SiC (silicon carbide) (P6$_3$/mmc), (10-10) face, film 7.4 angstroms in thickness / DFT (PBEsol) / N(E) within ~0.2 eV of E$_F$ 0.416 states/eV per atom
shandite-type Co$_3$Sn$_2$S$_2$ / DFT (PBEsol) / a 5.293 Å / c-axis lattice parameter 12.97 Å; vs observed: a = 5.364, c = 13.166 Å (298 K, neutron powder diffraction)
Si$_2$CGe (Pmn2$_1$) / DFT-LDA / N(E) within ~0.4 eV of E$_F$ 0.129 states/eV per atom
Na$_2$AgAl$_3$O$_6$ (C2/m) / r2SCAN+D4 / V/N 10 Å³ per atom
SnPbSeTe(100) (P4/nmm), film 8.8 angstroms in thickness / HSE06 hybrid DFT / calculated E$_g$ (direct) 1.168 eV
CdSnO3 (R32), Bi substituting for Sn, 1 in 6 / PET-OMat-S (machine-learned potential) / ΔE$_{sub}$ 2.0 eV
Cu$_2$O (dicopper oxide) (Pn-3m), (111) face, film 7.5 angstroms in thickness / DFT-LDA / γ$_{surf}$ 1.2 J m⁻²
ZrNb$_2$ (Fmmm) / PW91 / DOS at the Fermi level 1.595 states/eV per atom / average v$_F$ 3.994 10⁵ m/s
AuAlTe$_2$(11-20) (R3m), film 4.5 angstroms in thickness / revPBE+D3(BJ) / ionisation energy 5.4 eV
MgCd$_5$S$_6$ (P31m) / B3LYP / calculated E$_{gap}$ 2.8 eV
K$_2$NiAs$_2$ (Cmcm) / PET-OMat-S (machine-learned potential) / formation energy -0.4 eV atom⁻¹
ordered K$_{0.5}$Rb$_{1.5}$NiO$_2$ (Amm2) / mBJ / maximum site-projected spin moment 1.466 μ_B
MgAlB$_4$ (Immm) / DFT-LDA / N(E) within ~0.4 eV of E$_F$ 0.139 states/eV per atom
ordered Ga$_{0.5}$Al$_{0.5}$P (P3m1) / CHGNet 0.3.0 (machine-learned potential) / V/N 21 Å³ per atom
ReFe$_3$(10-10) (P6$_3$/mmc), film 8.7 angstroms in thickness / r2SCAN meta-GGA (remark: doubtful) / N(E) within ~0.2 eV of E$_F$ 1.299 states/eV per atom
zinc-blende indium(III) antimonide(110), film 11.5 angstroms in thickness / PET-MAD-S 1.6 (machine-learned potential) / γ$_{surf}$ 0.5 J m⁻²
TaW$_3$Ag(010) (Cm), film 9.1 angstroms in thickness / r2SCAN meta-GGA / work function 4.8 eV
TaWTe4 (P-6m2), neutral Ta-on-W antisite, 24-atom cell / r2SCAN+rVV10 (remark: doubtful) / N(E) within ~0.4 eV of E$_F$ 0.552 states/eV per atom
ordered Hf$_{0.75}$Ti$_{1.25}$N (Amm2) / DFT-LDA (remark: doubtful: it includes the strain energy of another functional's geometry) / formation energy -1.6 eV atom⁻¹
ordered Ta$_{0.875}$Nb$_{0.125}$C (C2/m), neutral C vacancy defect (Vac$_{C}$) (site 3 of 4), supercell of 32 atoms / DFT (PBE) / N(E) within ~0.4 eV of E$_F$ 0.344 states/eV per atom
willemite-II silicon nitride (I-43d), neutral Si on the N site (Si$_{N}$), supercell size: 28 atoms, chemical potential limit: Si-rich / DFT (PBEsol) (remark: doubtful: it includes the strain energy of another functional's geometry) / defect formation enthalpy ΔH$_f$ 5.5 eV
ordered NbW$_{0.5}$Mo$_{0.5}$S$_4$ (P-6m2), Br dopant on a S site (Br$_{S}$) (site 1 of 4), substitution level 1/24 / rev-vdW-DF2 (remark: doubtful) / N(E) within ~0.4 eV of E$_F$ 0.328 states/eV per atom
TiSnSe$_4$ (P2/m), two-dimensional crystal, 1 layer thick / PET-OMat-S (machine-learned potential) (remark: doubtful: it includes the strain energy of another functional's geometry) / formation energy -0.7 eV atom⁻¹
PtPdSe$_4$(001) (P2$_1$/c), film 11.8 angstroms in thickness / DFT (PBE) / E$_{vac}$ − E$_{CBM}$ 4.4 eV